Simulation summary

Formula; Space group; System; experimental value; Functional; Remark; Result
MgZn5S2Te4; P3m1; -; -; PBEsol; -; lowest q = 0 optical phonon frequency ν_opt (minus sign if imaginary) 22.87 cm-1
tetragonal Ga2AlN3; I-4m2, tetragonal; at 10 GPa; Ga2AlN3 (alloy, P63mc): band gap = 4.09 eV (film, photoluminescence peak); evGW@r2SCAN; -; computed electronic band gap 4.82 eV
tetragonal Fe5Ni; P4/mmm, tetragonal; +1.5% uniaxial strain along [001]; -; HISS; "not the ground state; doubtful: the cells may be in different spin or electronic states, so their differences needn't come from the stated change"; "N(E) within ~0.2 eV of E_F 0.357 states/eV per atom; spin polarization P close to the Fermi level -35.88 %; largest on-site spin moment 3.251 μB; elastic strain energy -10.50 meV/atom; uniaxial stress (tension positive) 0.873 GPa"
RuCu3; Pm-3m; -; -; SevenNet-0 (machine-learned potential); without LO-TO splitting; maximum zone-center phonon frequency (no LO-TO splitting) 243 cm-1